rev-vdW-DF2 predicts that TeS2 (space group P-3) has a formation energy of 0.0 eV per atom.

r2SCAN gives Zr8CuB15 (space group P-6m2) (non-spin-polarized) a formation energy of -0.9 eV per atom.

r2SCAN predicts that BaCu2O2 (space group I4_1/amd) has a formation energy of -1.5 eV per atom.

r²SCAN+rVV10 gives Ca3Sn2O7 (space group Cmc21) a formation energy of -2.7 eV per atom.

r2SCAN predicts that yttrium ruthenate (space group Fd-3m) has a formation energy of -2.5 eV per atom.

r2SCAN predicts that langasite-type lanthanum gallogermanate has a formation energy of -2.6 eV per atom.

r²SCAN+rVV10 gives Zr2AlN MAX phase a formation energy of -1.2 eV per atom.

r²SCAN+rVV10 predicts that CaGe2As2 (space group R-3m) has a formation energy of -0.5 eV per atom.

r²SCAN+rVV10 gives Cu2MgGeSe4 (space group I-4) a formation energy of -0.6 eV per atom.

r²SCAN+rVV10 predicts that hexagonal Bi2Ge2Te5 has a formation energy of -0.2 eV per atom. Measurements on it find a formation enthalpy of -210 kJ/mol, or -0.2418 eV/atom (powder, 298 K, EMF of concentration cells).

r²SCAN+rVV10 gives Cs2Ni9In7Sb4 (space group R-3m) (no spin) a formation energy of -0.3 eV per atom.

r2SCAN gives Ti2V2O9 (space group C2/m) a formation energy of -2.8 eV per atom.

r2SCAN predicts that Sc2Hf2Hg2InB8 (space group P3m1) has a formation energy of -0.7 eV per atom.

r²SCAN+rVV10 gives Hf6C5As2 (space group R-3m) a formation energy of -1.0 eV per atom.

r2SCAN predicts that lithium hafnate (space group C2/c) has a formation energy of -3.0 eV per atom. Measurements on Li2HfO3 (C2/c) find a formation enthalpy of -1774 kJ/mol, or -3.0644 eV/atom (monoclinic, 298 K).

r²SCAN+rVV10 predicts that La3Ga2O2Br (space group I-4m2) has a formation energy of -2.2 eV per atom.

r2SCAN predicts that LiSrAlN2 (space group P2_1/c) has a formation energy of -1.1 eV per atom.

r²SCAN+D4 gives scandium(III) sulfide (space group R-3m) a formation energy of -2.1 eV per atom. When Sc2S3 (Fddd) is measured, the formation enthalpy is -1171.5 kJ/mol, or -2.4284 eV/atom (298 K).

r2SCAN gives La47MgNi15N (space group Cm) (non-spin-polarized) a formation energy of -0.2 eV per atom.

r2SCAN gives MoGaAl (space group Cmcm) a formation energy of -0.2 eV per atom.

r2SCAN gives Ti28N33 (space group Fmmm) a formation energy of -1.8 eV per atom.

r2SCAN predicts that nickel monosilicide (space group I4/mmm) has a formation energy of -0.1 eV per atom. In the lab, NiSi (Pnma) shows a formation enthalpy of -86.3 kJ/mol.

r2SCAN gives Hf2In2N (space group P-3m1) a formation energy of -0.8 eV per atom.

PBEsol gives Ti6IrSnO (space group Pmn2_1) a formation energy of -1.0 eV per atom.